Calculated properties

With GGA-PBE, we obtain for IrCoSi4 (iridium cobalt silicide) [P4/mmm, No. 123] a density of states within about 0.2 eV of the Fermi level of 0.352 states/eV per atom.
Calculations on YTlO3 (yttrium thallium oxide) [R32, No. 155] with GGA-PBE yield a mean electron effective mass of 0.26 m_e.
With GGA-PBEsol, we obtain for InAl2P3 (indium aluminum phosphide) [P3m1, No. 156] (-2.4% biaxial strain parallel to (0001)) a mean electron effective mass of 0.33 m_e.
With PET-OMAD-S (machine-learned potential), we obtain for monoclinic InGaO3 [C2/m, No. 12] (-1% uniaxial strain parallel to [010]) a volume of 12 Å³/atom. In experiments on unstrained InGaO3 (P63/mmc), the volume is 11.42 Å³/atom (diffraction).
With GGA-PBEsol, we obtain for L10 AuCu a volume of 14 Å³/atom. Measurements on it find a volume of 14.39 Å³/atom (diffraction).
With r²SCAN, we obtain for Pt2NCl [P-4m2, No. 115] a volume of 16 Å³/atom.
With SevenNet-0 (machine-learned potential), we obtain for the Ta-Mn-Ni-Al compound TaMnNiAl [F-43m, No. 216] a formation energy of -0.4 eV/atom.
Calculations on BaNi2As2 (barium nickel arsenide) [C2/m, No. 12] (under biaxial strain of +2.4% in the (001) plane, other dimensions fixed) with GGA-PBE yield a density of states within about 0.2 eV of the Fermi level of 0.708 states/eV per atom.
With MACE-MPA-0 (machine-learned potential), we obtain for CdZnSn2O6 (cadmium zinc tin oxide) [R3, No. 146] an elastic constant C44 of 17.72 GPa, a Poisson's ratio (Hill average) of 0.374, a longitudinal speed of sound in a polycrystal of 5.127 km/s, a transverse speed of sound in a polycrystal of 2.302 km/s and an elastic Debye temperature of 331.7 K.
Calculations on ordered In0.75Al0.25As [R3m, No. 160] (+1.5% biaxial strain parallel to (0001)) with CHGNet 0.3.0+D3(BJ) (machine-learned potential) yield an energy relative to the unstrained cell of 0.972 meV/atom and a mean in-plane stress, positive in tension of 0.383 GPa.
With PET-MAD-S 1.6 (machine-learned potential), we obtain for Zn3CdF8 [Pm-3m] a volume of 11 Å³/atom.
With PBE+D3(BJ), we obtain for Mg2Cl3Br [P3m1] a formation energy of -1.9 eV/atom.
With GGA-PBEsol, we obtain for Fe2YSi2 (iron yttrium silicide) [I4/mmm, No. 139] (in the unit cell of Fe2ZrSi2) a density of states within about 0.2 eV of the Fermi level of 0.886 states/eV per atom, a Drude plasma energy (mean over directions) of 4.288 eV, a Drude plasma energy (in the basal plane) of 3.724 eV, a Drude plasma energy (along c) of 5.237 eV, a resistivity times mean free path, ρλ (mean over directions) of 9.609 10⁻¹⁶ Ω m² and a resistivity times mean free path, ρλ (in the basal plane) of 11.53 10⁻¹⁶ Ω m².
With GGA-PBEsol, we obtain for the Eu-Ga-Al compound EuGaAl3 [I-4m2, No. 119] (+1% biaxial strain parallel to (001)) a calculated band gap of 0.0 eV.
With r2SCAN+D3(BJ), we obtain for CdSnAs2 (cadmium tin arsenide) [P-4m2, No. 115] a bulk modulus of 59 GPa.
Calculations on InGaBSb3 [Cm, No. 8] (+1% uniaxial strain parallel to [010]) with optB88-vdW yield a density of states within about 0.4 eV of the Fermi level of 0.107 states/eV per atom.